Within DFT-LDA, manganese aluminum lead silicide (Mn₂Al₂PbSi) (P4mm) is found to have a formation energy of 0.02 eV/atom.

Mg3STe2 (I-4m2) was studied in DFT (PBE), where its formation energy equals -1.02 eV/atom.

Within SevenNet-0 (machine-learned potential), rutile ZnF2 (P42/mnm) is found to have a formation energy of -2.28 eV/atom. Experimentally, it has a formation enthalpy of -764.4 kJ/mol (298 K, fluorine bomb calorimetry).

Within DFT (PBE), SiGe (I4̄m2) is found to have a formation energy of 0.02 eV/atom.

Ca5MnAl4Ge5 (P3m1) was studied in DFT (PBE), where its formation energy equals -0.41 eV/atom.

Within vdW-DF-C09, Ru2CoPdSi8 (R3m) is found to have a formation energy of -0.30 eV/atom.

Within DFT (PBEsol), A15 niobium-three-tin (Pm3̄n) is found to have a formation energy of -0.22 eV/atom. As measured, NbSn0.3333 (alloy, Pm-3n) has a formation enthalpy of -21.59 kJ/mol (298 K, Knudsen effusion mass spectrometry at high temperature).

rubidium copper iron fluoride (RbCuFeF₅) (Imma) was studied in PBE+U, where its formation energy equals -2.46 eV/atom.

mercury(II) telluride (P3₂21) was studied in r²SCAN+D4 (remark: doubtful: it includes the strain energy of another functional's geometry), where its formation energy equals -0.14 eV/atom. Measurements on HgTe (F-43m) find a formation enthalpy of -7.6 kcal/mol (298 K).

Within PBEsol+D3, GaB₂N₃ (P6̄m2) (remark: doubtful: it includes the strain energy of another functional's geometry) is found to have a formation energy of -0.23 eV/atom.

Within DFT (PBE), PbSnAs2 (R3m) (remark: doubtful: it includes the strain energy of another functional's geometry) is found to have a formation energy of 0.02 eV/atom.

Within MACE-MPA-0 (machine-learned potential), yttrium indium gallium phosphide (YIn₂GaP₄) (Pmm2) is found to have a formation energy of -0.32 eV/atom.

Within r2SCAN meta-GGA, Y2ScAlN4 (Pmm2) (remark: doubtful: it includes the strain energy of another functional's geometry) is found to have a formation energy of -1.64 eV/atom.

HfZr₃Si₂Ge₂ (Pm) was studied in optB86b-vdW, where its formation energy equals -0.85 eV/atom.

Ni9B2Si4 (I-42m) was studied in DFT (PBE), where its formation energy equals -0.46 eV/atom.

Within PBE+D3(BJ), cadmium indium selenide (I4̄2m) is found to have a formation energy of -0.55 eV/atom.

Within PBE+D3(BJ), copper cadmium zinc oxide (CuCd₂ZnO₄) (P3m1) (remark: doubtful: it includes the strain energy of another functional's geometry) is found to have a formation energy of -0.88 eV/atom.

Within DFT (PBE), Pr₂Co₂SiS₈ (Cmc2₁) is found to have a formation energy of -1.27 eV/atom.

Within r²SCAN+D3(BJ), InBNP (P6̄m2) is found to have a formation energy of 0.30 eV/atom.

BaLi2S2 (P-3m1) was studied in MACE-MPA-0 (machine-learned potential), where its formation energy equals -1.59 eV/atom.

Within r²SCAN+rVV10, MgMnSe2 (I41/amd) (remark: doubtful: it includes the strain energy of another functional's geometry) is found to have a formation energy of -1.18 eV/atom.

CoFe (Pmm2) was studied in MACE-MPA-0 (machine-learned potential), where its formation energy equals -0.01 eV/atom.

Within DFT (PBEsol), 6R-calcium disilicide (starting from R3̄m structure 2) is found to have a formation energy of -0.42 eV/atom. As measured, it has a formation enthalpy of -151 kJ/mol (C12, 298 K).

Within DFT-LDA, intermetallic BaHfPt₂ (Amm2) is found to have a formation energy of -0.59 eV/atom.

AlNbO4 (P-1) was studied in DFT (PBEsol), where its formation energy equals -2.78 eV/atom.

Within TPSS, lithium tantalum niobium oxide (Li₂TaNbO₆) (R3) (remark: doubtful: it includes the strain energy of another functional's geometry) is found to have a formation energy of -2.66 eV/atom.

Within PBE+D3(BJ), H₄MgZnO₄ (C2/m) is found to have a formation energy of -1.49 eV/atom.

Within DFT (PBEsol), AgLi3H8N4 (I-4) is found to have a formation energy of -0.42 eV/atom.

Within DFT (PBE), Hf₂TaC₂N (P3̄m1) (remark: doubtful: it includes the strain energy of another functional's geometry) is found to have a formation energy of -1.16 eV/atom.

magnesium mercury zinc telluride (MgHgZnTe₃) (P3m1) (P3m1 site ordering, fraction of unlike pairs = 50%) was studied in PBEsol+D3 (remark: doubtful: it includes the strain energy of another functional's geometry), where its formation energy equals -0.34 eV/atom.

Within DFT (PBE), Ir2Pd2Si3Ge (Pm) is found to have a formation energy of -0.57 eV/atom.

indium gallium aluminum antimonide (In₃Ga₂AlSb₆) (Cm) was studied in DFT (PBEsol), where its formation energy equals -0.08 eV/atom.